Relaxed structures from a DFT study of interstitial Pt in Cu2O (Pn-3m)

They can include metastable forms and reference structures, such as a clean host or a free molecule. Learned potentials proposed many of the starting structures, and made any amorphous part.

A periodic cell (Cu80O40Pt, charge +1, atomic moments summing to 1 μB), relaxed in r2SCAN:
121
Lattice="4.2466 8.4931 8.4931 8.4931 -4.2466 8.4931 4.2466 8.4931 -8.4931" pbc="T T T"
Cu 6.363 6.414 -4.23
Cu 6.353 10.587 -4.239
O 5.248 9.569 -3.182
O 5.316 5.354 -3.138
Cu 8.33 6.594 -2.204
Cu 6.338 4.267 -2.069
Cu 4.223 6.425 -2.116
Cu 6.303 8.558 -2.064
Cu 8.466 10.703 -2.077
Cu 6.553 12.976 -2.005
O 3.095 3.195 -1.021
O 7.35 7.521 -0.962
O 7.492 11.763 -0.944
Cu 12.479 4.399 -0.172
Cu 2.033 2.079 -0.018
Cu 6.347 2.106 0.012
Cu 4.226 4.191 0.035
Cu 8.442 4.268 0.005
Cu 6.357 6.344 0.041
Cu 10.542 6.437 -0.028
Cu 6.403 10.625 0.005
Cu 8.66 14.672 -0.028
Cu 8.488 8.486 0.105
Cu 10.639 10.567 0.108
Cu 8.705 12.336 0.371
O 0.976 0.929 0.957
O 9.555 5.308 1.041
O 5.366 9.513 1.038
O 5.306 1.02 1.068
O 5.341 5.216 1.078
O 9.638 9.443 1.178
O 9.771 13.684 1.312
Cu 2.076 -0.078 2.037
Cu 4.261 2.082 2.147
Cu 8.631 2.07 2.118
Cu 2.174 4.151 2.087
Cu 6.422 4.169 2.135
Cu 10.638 4.215 2.062
Cu 4.276 6.323 2.083
Cu 12.764 6.255 2.109
Cu 8.521 6.351 2.142
Cu 6.405 8.459 2.126
Cu 6.544 12.727 2.133
Cu 10.724 8.377 2.206
Cu 8.592 10.534 2.243
Cu 10.74 12.484 2.31
Cu 8.661 14.732 2.41
O 3.173 -1.046 3.151
O 3.207 3.141 3.221
O 7.512 3.099 3.162
O 11.685 3.157 3.156
O 7.458 7.406 3.203
O 11.802 7.324 3.256
O 11.821 11.396 3.315
O 7.506 11.627 3.262
Cu 4.175 0.088 4.201
Cu 6.37 2.148 4.243
Cu 8.491 4.229 4.231
Cu 12.692 4.252 4.242
Cu 6.393 6.331 4.239
Cu 12.693 12.774 4.151
Cu 8.568 0.08 4.274
Cu 10.596 2.182 4.274
Cu 4.265 4.228 4.26
Cu 10.634 6.339 4.278
Cu 12.827 8.433 4.312
Cu 8.471 8.464 4.305
Cu 6.375 10.595 4.285
Cu 8.521 12.72 4.341
Cu 10.645 10.47 4.372
O 13.508 14.194 4.976
O 5.218 1.162 5.283
O 5.299 5.325 5.315
O 9.482 5.343 5.305
O 5.232 9.591 5.31
O 13.833 9.573 5.345
O 9.536 1.171 5.383
O 9.47 9.526 5.417
Cu 14.499 13.153 6.098
Pt 3.997 6.636 6.157
Cu 8.409 -2.031 6.307
Cu 6.28 0.098 6.338
Cu 10.567 0.048 6.413
Cu 8.43 2.203 6.433
Cu 10.552 4.287 6.364
Cu 8.427 6.407 6.364
Cu 12.736 6.416 6.392
Cu 6.124 8.374 6.414
Cu 8.419 10.63 6.435
Cu 12.69 10.596 6.365
Cu 6.307 4.309 6.479
Cu 10.618 8.533 6.457
O 15.459 12.097 7.208
O 7.329 -0.988 7.378
O 11.634 3.242 7.418
O 7.367 7.441 7.447
O 11.647 11.667 7.445
O 7.364 3.225 7.536
O 11.758 7.52 7.485
Cu 8.463 -0.014 8.446
Cu 14.704 10.843 8.374
Cu 10.639 2.108 8.467
Cu 8.526 4.261 8.521
Cu 12.739 4.265 8.473
Cu 10.702 6.412 8.505
Cu 8.471 8.495 8.474
Cu 12.89 8.534 8.523
Cu 6.773 6.212 8.727
O 9.631 0.955 9.484
O 9.618 5.343 9.536
O 14.019 9.577 9.543
Cu 10.655 4.231 10.558
Cu 8.554 6.42 10.604
Cu 12.858 6.372 10.598
Cu 10.703 8.505 10.581
Cu 8.619 1.938 10.653
O 11.699 3.156 11.607
O 11.855 7.513 11.621
Cu 10.603 6.582 12.581
Cu 10.656 2.115 12.733
Cu 12.709 4.257 12.703

A periodic cell (Cu36O18Pt), relaxed in r2SCAN with forces of up to 0.13 eV/Å left:
55
Lattice="0 -4.2466 -8.4931 -8.4931 0 4.2466 -4.2466 8.4931 0" pbc="T T T"
O -3.173 1.308 -7.277
Cu -4.198 4.304 -7.22
Cu -4.137 -2.107 -6.36
Cu -2.182 0.142 -6.255
Cu -6.45 4.21 -6.277
Cu -6.296 -0.084 -6.196
Cu -4.437 2.12 -6.215
O -9.738 3.246 -5.474
O -5.327 -1.288 -5.21
O -1.244 -1.017 -5.168
O -5.533 3.115 -5.099
Cu -6.801 -2.499 -4.747
Cu -8.601 -0.105 -4.373
Cu -4.355 -0.032 -4.283
Cu -11.014 2.558 -4.274
Cu -8.668 4.2 -4.331
Cu -4.302 4.284 -4.33
Cu -2.328 -2.197 -4.234
Cu -6.594 1.973 -4.139
O -3.27 1.171 -3.396
O -7.625 5.176 -3.186
O -7.663 0.862 -3.134
O -7.133 -2.711 -2.88
Cu -2.429 -0.1 -2.355
Cu -4.441 6.222 -2.357
Cu -4.112 2.309 -2.238
Cu -6.343 4.282 -2.201
Cu -4.263 -2.09 -2.109
Cu -6.389 0.037 -2.092
Cu -8.549 2.103 -2.118
Cu -10.39 4.529 -1.972
Cu -8.457 -1.876 -1.928
O -5.802 7.057 -1.412
O -5.013 3.499 -1.175
O -5.169 -0.867 -1.048
O -9.4 3.304 -1.022
Cu -6.087 2.342 -0.253
Cu -1.826 1.945 -0.2
Cu -10.559 2.219 -0.078
Cu -8.574 0.081 0.05
Cu -4.105 0.188 0.012
Cu -4.097 4.512 0.039
Cu -10.509 6.524 -0.042
Cu -8.331 4.333 0.09
Cu -6.385 6.419 0.192
O -7.223 1.233 0.623
O -11.633 5.384 0.872
O -2.977 1.185 1.064
O -7.34 5.314 1.318
Cu -6.31 0.159 1.831
Cu -8.296 2.247 1.772
Cu -10.559 4.283 1.883
Cu -8.573 6.355 2.191
O -9.502 3.159 2.871
Pt -8.564 0.074 3.074

A periodic cell (Cu36O18Pt, charge +2, net moment 2 μB), relaxed in HSE06 with forces of up to 0.25 eV/Å left:
55
Lattice="0 -4.2466 -8.4931 -8.4931 0 4.2466 -4.2466 8.4931 0" pbc="T T T"
Cu -0.314 -4.05 -8.323
O -3.176 1.066 -7.497
Cu -4.178 2.189 -6.427
Cu -6.366 4.255 -6.371
Cu -4.316 -2.17 -6.31
Cu -2.211 0.059 -6.324
O -9.414 3.023 -5.464
O -5.197 3.276 -5.338
O -5.317 -1.04 -5.247
O -1.207 -0.926 -5.161
Cu -10.459 1.799 -4.432
Cu -8.16 4.053 -4.417
Cu -6.287 2.194 -4.307
Pt -10.608 4.273 -4.253
Cu -2.198 -2.085 -4.158
Cu -8.488 0.005 -4.24
Cu -4.236 0.036 -4.234
Cu -2.126 2.125 -4.213
Cu -4.176 4.298 -4.176
Cu -6.52 -1.777 -4.059
O -7.451 1.187 -3.277
O -3.176 1.066 -3.156
O -7.461 5.251 -3.183
O -7.562 -3.009 -3.027
Cu -4.328 -2.162 -2.179
Cu -6.434 0.099 -2.18
Cu -8.553 2.193 -2.183
Cu -2.107 0.008 -2.117
Cu -4.235 2.124 -2.123
Cu -6.355 4.241 -2.135
Cu -4.133 6.413 -2.079
Cu -8.663 -1.97 -1.977
Cu -10.779 4.434 -1.804
O -5.402 -1.053 -1.162
O -9.626 3.199 -1.065
O -5.295 3.181 -1.09
O -5.245 7.491 -1.073
Cu -4.296 -0.045 -0.073
Cu -8.449 4.175 -0.063
Cu -6.273 6.341 -0.102
Cu -6.356 2.131 -0.034
Cu -4.245 4.224 -0.015
Cu -10.597 6.371 -0.004
Cu -8.53 0.09 0.054
Cu -2.193 2.06 0.065
O -7.28 5.196 0.902
O -3.293 0.987 1.095
O -7.354 1.06 1.061
O -11.554 5.304 1.15
Cu -6.198 -0.183 1.788
Cu -8.318 6.249 1.953
Cu -6.28 4.213 2.07
Cu -8.421 2.063 2.189
Cu -10.529 4.154 2.18
O -9.52 3.069 3.288

A periodic cell (Cu36O18Pt, charge +1, net moment 1 μB), relaxed in HSE06:
55
Lattice="0 -4.2466 -8.4931 -8.4931 0 4.2466 -4.2466 8.4931 0" pbc="T T T"
O -3.086 1.034 -7.25
Cu -6.433 4.271 -6.456
Cu -6.338 -0.013 -6.379
Cu -4.301 -2.193 -6.337
Cu -1.998 -0.083 -6.325
Cu -4.23 2.102 -6.236
O -0.934 -1.176 -5.358
O -9.564 3.151 -5.375
O -5.411 3.208 -5.372
O -5.391 -1.161 -5.287
Cu -6.446 -2.249 -4.269
Cu -2.088 -2.165 -4.31
Cu -8.484 -0.005 -4.269
Cu -4.394 0.053 -4.335
Cu -6.425 2.133 -4.285
Cu -8.496 4.231 -4.325
Cu -4.317 4.268 -4.343
Cu -10.149 2.032 -3.974
O -3.459 1.392 -3.486
O -7.48 -3.399 -3.286
O -7.429 5.29 -3.26
O -7.415 1.034 -3.194
Cu -2.455 0.342 -2.402
Pt -4.492 6.62 -2.447
Cu -8.445 -2.268 -2.211
Cu -4.249 -2.13 -2.221
Cu -4.401 2.297 -2.191
Cu -10.557 4.18 -2.195
Cu -6.353 -0.024 -2.149
Cu -8.378 2.137 -2.087
Cu -6.268 4.426 -2.088
O -1.461 -0.7 -1.313
O -5.269 -1.075 -1.121
O -9.4 3.279 -1.076
O -5.364 3.249 -0.962
Cu -0.232 0.108 -0.179
Cu -3.935 6.137 -0.234
Cu -8.476 0.008 -0.053
Cu -2.164 2.19 -0.051
Cu -10.621 2.317 -0.103
Cu -10.593 6.363 -0.095
Cu -6.477 6.574 -0.136
Cu -4.284 0.035 -0.048
Cu -6.426 2.13 0.039
Cu -8.356 4.342 -0.004
Cu -4.168 3.882 0.335
O -11.711 5.334 0.924
O -3.232 1.117 0.998
O -7.277 5.397 1.041
O -7.497 1.073 1.097
Cu -6.595 -0.191 2.124
Cu -8.564 2.208 2.08
Cu -10.698 4.364 2.116
Cu -8.437 6.396 2.065
O -9.617 3.284 3.143

A periodic cell (Cu36O18Pt), relaxed in HSE06:
55
Lattice="0 -4.2466 -8.4931 -8.4931 0 4.2466 -4.2466 8.4931 0" pbc="T T T"
O -3.081 1.047 -7.253
Cu -6.438 4.277 -6.469
Cu -6.338 -0.024 -6.363
Cu -4.306 -2.201 -6.346
Cu -1.992 -0.071 -6.331
Cu -4.243 2.115 -6.27
O -0.933 -1.172 -5.37
O -9.558 3.157 -5.385
O -5.418 3.208 -5.384
O -5.395 -1.177 -5.279
Cu -2.131 -2.163 -4.361
Cu -6.457 -2.275 -4.274
Cu -4.394 0.043 -4.344
Cu -6.417 2.137 -4.273
Cu -8.503 4.231 -4.34
Cu -4.343 4.27 -4.336
Cu -8.468 0.008 -4.249
Cu -10.071 2.062 -3.917
O -3.462 1.392 -3.511
O -7.492 -3.415 -3.282
O -7.437 5.271 -3.275
O -7.385 1.027 -3.167
Cu -2.468 0.342 -2.417
Pt -4.551 6.62 -2.427
Cu -8.451 -2.273 -2.215
Cu -4.246 -2.165 -2.216
Cu -4.39 2.287 -2.198
Cu -10.554 4.184 -2.191
Cu -6.335 -0.05 -2.128
Cu -8.344 2.141 -2.056
Cu -6.304 4.359 -2.085
O -1.505 -0.686 -1.298
O -5.263 -1.117 -1.105
O -9.395 3.287 -1.071
O -5.346 3.214 -0.95
Cu -3.822 6.119 -0.297
Cu -0.227 0.09 -0.198
Cu -8.492 0.02 -0.058
Cu -4.277 0.018 -0.051
Cu -2.161 2.206 -0.061
Cu -10.624 2.326 -0.113
Cu -10.617 6.36 -0.066
Cu -6.453 6.526 -0.143
Cu -6.429 2.129 0.04
Cu -8.35 4.353 0
Cu -4.18 3.899 0.35
O -11.751 5.338 0.936
O -3.229 1.125 0.977
O -7.534 1.117 1.081
O -7.27 5.39 1.065
Cu -6.538 -0.098 2.106
Cu -8.584 2.231 2.091
Cu -10.72 4.391 2.132
Cu -8.428 6.404 2.072
O -9.617 3.323 3.154

A periodic cell (Cu36O18Pt, charge +4), relaxed in HSE06 with forces of up to 0.30 eV/Å left:
55
Lattice="0 -4.2466 -8.4931 -8.4931 0 4.2466 -4.2466 8.4931 0" pbc="T T T"
Cu -0.308 -4.034 -8.339
O -3.166 1.052 -7.488
Cu -6.239 -0.047 -6.393
Cu -4.175 2.156 -6.402
Cu -6.358 4.249 -6.358
Cu -4.282 -2.161 -6.309
Cu -2.213 0.049 -6.302
O -9.433 3.039 -5.439
O -5.19 3.261 -5.322
O -5.278 -1.054 -5.216
O -1.198 -0.946 -5.157
Cu -10.446 1.79 -4.407
Cu -8.169 4.06 -4.382
Cu -6.296 2.2 -4.292
Cu -8.477 0.011 -4.235
Cu -4.19 0.033 -4.223
Pt -10.614 4.25 -4.221
Cu -4.169 4.296 -4.175
Cu -2.216 -2.064 -4.135
Cu -6.506 -1.792 -4.068
O -7.451 1.19 -3.259
O -7.475 5.262 -3.165
O -3.158 1.09 -3.143
O -7.54 -3.017 -3.033
Cu -4.348 -2.158 -2.157
Cu -6.435 0.093 -2.169
Cu -2.099 0.009 -2.11
Cu -4.232 2.135 -2.11
Cu -8.528 2.183 -2.121
Cu -6.387 4.247 -2.101
Cu -8.657 -2.018 -1.954
Cu -4.141 6.417 -2.047
Cu -10.78 4.433 -1.789
O -5.415 -1.05 -1.131
O -5.305 3.181 -1.078
O -9.609 3.227 -1.043
O -5.262 7.488 -1.038
Cu -6.264 6.319 -0.06
Cu -4.309 -0.038 -0.048
Cu -8.546 0.107 0.049
Cu -6.388 2.135 -0.043
Cu -8.412 4.151 -0.014
Cu -4.264 4.23 0
Cu -10.622 6.375 0.016
Cu -10.579 2.137 0.06
Cu -2.173 2.061 0.068
O -7.269 5.189 0.965
O -7.352 1.048 1.067
O -3.274 0.99 1.092
O -11.572 5.307 1.171
Cu -6.188 -0.158 1.818
Cu -8.303 6.253 2.016
Cu -8.43 2.087 2.155
Cu -10.539 4.169 2.202
O -9.511 3.078 3.289

A periodic cell (Cu36O18Pt, charge +4), relaxed in HSE06 with forces of up to 0.10 eV/Å left:
55
Lattice="0 -4.2466 -8.4931 -8.4931 0 4.2466 -4.2466 8.4931 0" pbc="T T T"
Cu -0.326 -4.075 -8.339
O -3.172 1.048 -7.444
Cu -6.282 -0.027 -6.4
Cu -4.185 2.174 -6.394
Cu -6.367 4.256 -6.361
Cu -4.293 -2.157 -6.32
Cu -2.184 0.019 -6.309
O -9.461 3.075 -5.41
O -5.29 -1.037 -5.255
O -5.212 3.273 -5.326
O -1.158 -0.99 -5.19
Cu -10.462 1.776 -4.374
Cu -8.147 4.088 -4.376
Cu -6.303 2.192 -4.303
Cu -2.178 -2.1 -4.163
Cu -8.48 0.006 -4.229
Cu -4.223 0.04 -4.226
Cu -2.111 2.109 -4.199
Pt -10.606 4.243 -4.231
Cu -4.179 4.301 -4.186
Cu -6.502 -1.774 -4.089
O -7.434 1.164 -3.261
O -7.501 -3.072 -3.056
O -3.188 1.085 -3.138
O -7.46 5.285 -3.148
Cu -6.429 0.071 -2.161
Cu -4.314 -2.133 -2.131
Cu -2.125 0.013 -2.109
Cu -4.249 2.137 -2.103
Cu -8.488 2.18 -2.139
Cu -6.378 4.258 -2.097
Cu -4.162 6.4 -2.075
Cu -8.599 -2.034 -1.993
Cu -10.719 4.403 -1.756
O -5.4 -1.048 -1.103
O -5.308 3.196 -1.062
O -5.276 7.475 -1.069
O -9.553 3.178 -1.008
Cu -4.31 -0.026 -0.03
Cu -8.527 0.054 0.043
Cu -6.396 2.19 -0.016
Cu -8.376 4.151 -0.025
Cu -4.244 4.233 0.014
Cu -10.61 6.365 0.019
Cu -6.298 6.368 -0.044
Cu -2.163 2.076 0.08
O -7.383 1.082 1.034
O -7.307 5.229 0.97
O -3.271 0.999 1.095
O -11.57 5.302 1.156
Cu -6.228 -0.146 1.79
Cu -8.364 6.27 2.03
Cu -8.445 2.081 2.174
Cu -10.532 4.182 2.196
O -9.515 3.094 3.286

A periodic cell (Cu36O18Pt, charge +2), relaxed in HSE06:
55
Lattice="0 -4.2466 -8.4931 -8.4931 0 4.2466 -4.2466 8.4931 0" pbc="T T T"
O -3.219 1.193 -7.588
Cu -4.199 2.393 -6.574
Cu -2.297 0.144 -6.394
Cu -4.276 -2.012 -6.299
Cu -6.383 4.394 -6.284
O -9.39 2.975 -5.51
O -5.229 3.329 -5.357
O -5.285 -0.928 -5.228
O -1.337 -0.922 -5.248
Cu -10.533 2.021 -4.44
Cu -6.29 2.235 -4.314
Cu -8.52 4.122 -4.334
Pt -11.236 4.427 -4.272
Cu -2.311 -2.105 -4.229
Cu -8.405 -0.01 -4.234
Cu -4.23 0.157 -4.207
Cu -2.134 2.096 -4.214
Cu -4.107 4.267 -4.237
Cu -6.32 -1.704 -3.941
O -7.331 1.123 -3.267
O -7.562 5.224 -3.219
O -3.209 1.168 -3.08
O -7.214 -2.744 -2.723
Cu -2.188 -0.086 -2.238
Cu -8.464 2.072 -2.19
Cu -6.454 4.189 -2.169
Cu -4.146 6.222 -2.247
Cu -4.257 -2.116 -2.12
Cu -6.319 0.1 -2.108
Cu -8.633 -1.912 -1.951
Cu -4.298 2.195 -2.048
Cu -10.584 4.406 -1.813
O -5.38 7.212 -1.357
O -5.273 -0.997 -1.051
O -9.58 3.04 -1.114
O -5.417 3.185 -1.015
Cu -6.378 6.152 -0.264
Cu -8.456 4.033 -0.076
Cu -8.601 -0.011 0.029
Cu -4.216 0.044 0.027
Cu -6.414 2.048 0.035
Cu -4.297 4.279 -0.047
Cu -10.475 6.342 0.012
Cu -0.969 -0.053 0.086
Cu -2.112 2.149 0.119
O -7.338 5.109 0.878
O -7.38 0.88 1.087
O -3.251 1.14 1.147
O -11.428 5.197 1.087
Cu -6.243 -0.253 1.929
Cu -8.344 6.17 1.942
Cu -6.309 4.217 2.071
Cu -10.436 4.092 2.179
Cu -8.373 1.868 2.308
O -9.417 3.042 3.297

A periodic cell (Cu36O18Pt, charge +2), relaxed in HSE06 with forces of up to 0.18 eV/Å left:
55
Lattice="0 -4.2466 -8.4931 -8.4931 0 4.2466 -4.2466 8.4931 0" pbc="T T T"
O -3.217 1.19 -7.588
Cu -4.209 2.377 -6.576
Cu -2.29 0.148 -6.398
Cu -4.278 -2.033 -6.298
Cu -6.388 4.386 -6.287
O -9.382 2.983 -5.51
O -5.233 3.318 -5.358
O -5.282 -0.946 -5.221
O -1.356 -0.903 -5.222
Cu -10.531 2.017 -4.455
Cu -6.286 2.216 -4.315
Cu -8.516 4.135 -4.336
Cu -2.304 -2.112 -4.211
Cu -8.4 -0.026 -4.24
Cu -4.227 0.154 -4.205
Cu -2.125 2.113 -4.226
Cu -4.117 4.258 -4.245
Pt -11.262 4.404 -4.215
Cu -6.287 -1.71 -3.911
O -7.335 1.109 -3.263
O -7.564 5.226 -3.203
O -3.198 1.176 -3.095
O -7.263 -2.737 -2.724
Cu -4.144 6.218 -2.254
Cu -2.186 -0.076 -2.239
Cu -8.473 2.083 -2.204
Cu -6.441 4.188 -2.172
Cu -4.256 -2.117 -2.115
Cu -6.317 0.09 -2.122
Cu -4.288 2.193 -2.054
Cu -8.677 -1.907 -1.932
Cu -10.565 4.471 -1.801
O -5.384 7.208 -1.371
O -5.286 -1.007 -1.058
O -9.589 3.078 -1.138
O -5.403 3.186 -1.021
Cu -6.369 6.157 -0.256
Cu -8.455 4.054 -0.08
Cu -8.6 0.006 0.03
Cu -4.213 0.039 0.011
Cu -6.403 2.052 0.025
Cu -4.28 4.269 -0.045
Cu -10.48 6.316 -0.004
Cu -0.989 -0.059 0.08
Cu -2.115 2.147 0.115
O -7.33 5.113 0.887
O -7.378 0.899 1.076
O -3.252 1.133 1.139
O -11.435 5.184 1.07
Cu -8.337 6.177 1.947
Cu -6.251 -0.225 1.96
Cu -6.297 4.214 2.074
Cu -10.432 4.087 2.171
Cu -8.355 1.853 2.326
O -9.415 3.032 3.29

A periodic cell (Cu36O18Pt, charge +2, net moment 2 μB), relaxed in DD-RSH-CAM with forces of up to 0.11 eV/Å left:
55
Lattice="0 -4.2466 -8.4931 -8.4931 0 4.2466 -4.2466 8.4931 0" pbc="T T T"
Cu -0.388 -4.072 -8.331
O -3.183 1.027 -7.482
Cu -4.171 2.183 -6.436
Cu -6.364 4.254 -6.371
Cu -4.308 -2.168 -6.31
Cu -2.201 0.022 -6.333
O -9.49 3.025 -5.436
O -5.298 -1.011 -5.264
O -5.208 3.25 -5.348
O -1.19 -0.981 -5.211
Cu -10.475 1.784 -4.391
Cu -8.093 4.085 -4.409
Cu -6.287 2.177 -4.286
Cu -2.157 -2.119 -4.174
Cu -8.487 0.006 -4.247
Cu -4.242 0.066 -4.233
Pt -10.609 4.256 -4.248
Cu -4.186 4.287 -4.21
Cu -6.497 -1.772 -4.107
O -7.47 1.17 -3.261
O -3.172 1.096 -3.172
O -7.481 -3.009 -3.059
O -7.418 5.299 -3.127
Cu -6.425 0.098 -2.17
Cu -8.535 2.225 -2.173
Cu -4.274 -2.114 -2.139
Cu -2.145 0.017 -2.12
Cu -4.239 2.128 -2.124
Cu -6.332 4.24 -2.129
Cu -4.2 6.369 -2.112
Cu -8.65 -2.035 -2.023
Cu -10.699 4.472 -1.801
O -5.393 -1.043 -1.134
O -5.305 3.161 -1.077
O -5.303 7.451 -1.123
O -9.587 3.226 -1.029
Cu -6.321 6.379 -0.078
Cu -4.294 -0.027 -0.04
Cu -8.548 0.054 0.015
Cu -6.361 2.101 -0.038
Cu -2.193 2.083 0.037
Cu -10.611 2.157 0.034
Cu -8.425 4.204 -0.02
Cu -4.237 4.194 -0.017
Cu -10.608 6.378 -0.002
O -7.386 1.031 1.024
O -7.29 5.24 0.957
O -3.271 1.009 1.097
O -11.574 5.299 1.127
Cu -6.271 -0.212 1.796
Cu -8.324 6.294 2.021
Cu -6.28 4.24 2.081
Cu -8.436 2.032 2.169
Cu -10.546 4.159 2.168
O -9.5 3.086 3.256

A periodic cell (Cu36O18Pt, charge +1, net moment 1 μB), relaxed in DD-RSH-CAM with forces of up to 0.11 eV/Å left:
55
Lattice="0 -4.2466 -8.4931 -8.4931 0 4.2466 -4.2466 8.4931 0" pbc="T T T"
O -3.147 1.016 -7.221
Cu -6.416 4.271 -6.456
Cu -4.289 -2.177 -6.35
Cu -2.054 -0.066 -6.274
Cu -4.263 2.109 -6.241
O -0.949 -1.147 -5.351
O -5.405 3.216 -5.354
O -5.386 -1.121 -5.338
O -9.564 3.161 -5.35
Cu -6.432 -2.192 -4.293
Cu -2.103 -2.115 -4.299
Cu -8.488 -0.01 -4.287
Cu -4.352 0.028 -4.342
Cu -6.427 2.142 -4.273
Cu -8.524 4.271 -4.311
Cu -4.306 4.279 -4.34
Cu -10.112 2.017 -3.891
O -3.394 1.302 -3.428
O -7.464 -3.316 -3.282
O -7.438 5.324 -3.265
O -7.452 1.046 -3.205
Cu -2.381 0.26 -2.351
Pt -4.418 6.604 -2.443
Cu -8.454 -2.209 -2.21
Cu -4.252 -2.093 -2.216
Cu -6.37 -0.003 -2.177
Cu -4.376 2.26 -2.21
Cu -10.577 4.211 -2.197
Cu -8.387 2.143 -2.084
Cu -6.331 4.393 -2.11
O -1.385 -0.766 -1.256
O -5.284 -1.028 -1.132
O -9.449 3.258 -1.096
O -5.381 3.227 -1.039
Cu -0.182 0.117 -0.156
Cu -3.889 6.138 -0.235
Cu -4.271 0.045 -0.058
Cu -2.166 2.166 -0.068
Cu -10.617 2.264 -0.09
Cu -10.573 6.374 -0.116
Cu -6.483 6.517 -0.137
Cu -8.488 0.042 -0.046
Cu -6.424 2.139 0.014
Cu -8.422 4.326 -0.021
Cu -4.212 3.864 0.305
O -11.664 5.33 0.899
O -3.231 1.114 1.002
O -7.357 5.384 1.032
O -7.455 1.071 1.11
Cu -8.546 2.187 2.088
Cu -6.375 4.248 2.086
Cu -10.658 4.335 2.077
Cu -8.48 6.396 2.072
Cu -6.605 -0.213 2.15
O -9.613 3.261 3.139

A periodic cell (Cu36O18Pt), relaxed in DD-RSH-CAM with forces of up to 0.10 eV/Å left:
55
Lattice="0 -4.2466 -8.4931 -8.4931 0 4.2466 -4.2466 8.4931 0" pbc="T T T"
O -3.097 1.04 -7.235
Cu -6.43 4.278 -6.463
Cu -4.308 -2.201 -6.351
Cu -2.014 -0.069 -6.304
Cu -4.246 2.115 -6.253
O -0.939 -1.164 -5.364
O -9.544 3.162 -5.37
O -5.417 3.211 -5.372
O -5.393 -1.149 -5.309
Cu -6.447 -2.242 -4.292
Cu -2.13 -2.154 -4.347
Cu -8.477 0.004 -4.256
Cu -4.385 0.043 -4.346
Cu -6.421 2.14 -4.269
Cu -8.495 4.241 -4.336
Cu -4.339 4.272 -4.334
Cu -10.059 2.055 -3.898
O -3.433 1.354 -3.48
O -7.483 -3.371 -3.291
O -7.446 5.284 -3.269
O -7.406 1.033 -3.175
Cu -2.431 0.305 -2.398
Pt -4.523 6.598 -2.421
Cu -8.452 -2.248 -2.216
Cu -4.253 -2.148 -2.218
Cu -4.382 2.262 -2.196
Cu -10.571 4.204 -2.195
Cu -6.348 -0.037 -2.141
Cu -8.349 2.148 -2.056
Cu -6.308 4.351 -2.095
O -1.463 -0.72 -1.279
O -5.27 -1.094 -1.116
O -9.424 3.28 -1.088
O -5.351 3.194 -0.968
Cu -3.806 6.114 -0.285
Cu -0.204 0.099 -0.194
Cu -4.273 0.024 -0.054
Cu -2.162 2.198 -0.06
Cu -10.628 2.308 -0.109
Cu -10.617 6.376 -0.078
Cu -6.466 6.513 -0.143
Cu -8.488 0.019 -0.049
Cu -6.432 2.124 0.033
Cu -8.387 4.343 -0.013
Cu -4.194 3.891 0.342
O -11.734 5.336 0.923
O -3.224 1.121 0.984
O -7.311 5.382 1.048
O -7.525 1.119 1.082
Cu -6.515 -0.091 2.106
Cu -8.583 2.226 2.088
Cu -6.36 4.233 2.11
Cu -10.711 4.382 2.121
Cu -8.44 6.403 2.074
O -9.622 3.312 3.152

A periodic cell (Cu36O18Pt, charge +4), relaxed in DD-RSH-CAM with forces of up to 0.47 eV/Å left:
55
Lattice="0 -4.2466 -8.4931 -8.4931 0 4.2466 -4.2466 8.4931 0" pbc="T T T"
Cu -0.307 -4.047 -8.336
O -3.168 1.034 -7.489
Cu -6.239 -0.03 -6.395
Cu -4.187 2.134 -6.399
Cu -6.358 4.249 -6.356
Cu -4.272 -2.134 -6.312
Cu -2.218 0.037 -6.301
O -9.436 3.047 -5.427
O -5.205 3.249 -5.324
O -5.282 -1.032 -5.218
O -1.19 -0.947 -5.166
Cu -10.463 1.787 -4.41
Cu -8.176 4.071 -4.381
Cu -6.306 2.191 -4.285
Cu -8.482 0.011 -4.232
Cu -4.193 0.046 -4.226
Pt -10.605 4.234 -4.232
Cu -4.187 4.297 -4.183
Cu -2.198 -2.067 -4.139
Cu -6.495 -1.777 -4.061
O -7.453 1.178 -3.251
O -7.459 5.261 -3.173
O -3.162 1.097 -3.146
O -7.531 -3.034 -3.045
Cu -4.329 -2.154 -2.156
Cu -6.428 0.089 -2.152
Cu -2.111 0.015 -2.106
Cu -4.235 2.132 -2.109
Cu -8.528 2.174 -2.109
Cu -6.373 4.244 -2.105
Cu -4.157 6.413 -2.053
Cu -8.642 -2.02 -1.955
Cu -10.774 4.425 -1.782
O -5.399 -1.055 -1.116
O -5.306 3.17 -1.073
O -9.61 3.228 -1.031
O -5.273 7.492 -1.036
Cu -6.279 6.324 -0.064
Cu -4.289 -0.039 -0.037
Cu -8.546 0.109 0.041
Cu -6.391 2.137 -0.039
Cu -8.413 4.151 -0.005
Cu -4.266 4.217 0.003
Cu -10.616 6.377 0.017
Cu -10.576 2.131 0.06
Cu -2.164 2.067 0.062
O -7.274 5.194 0.965
O -7.352 1.044 1.06
O -3.258 1.004 1.099
O -11.581 5.312 1.153
Cu -6.195 -0.151 1.825
Cu -8.318 6.261 2.004
Cu -8.43 2.094 2.147
Cu -10.545 4.174 2.188
O -9.512 3.089 3.283
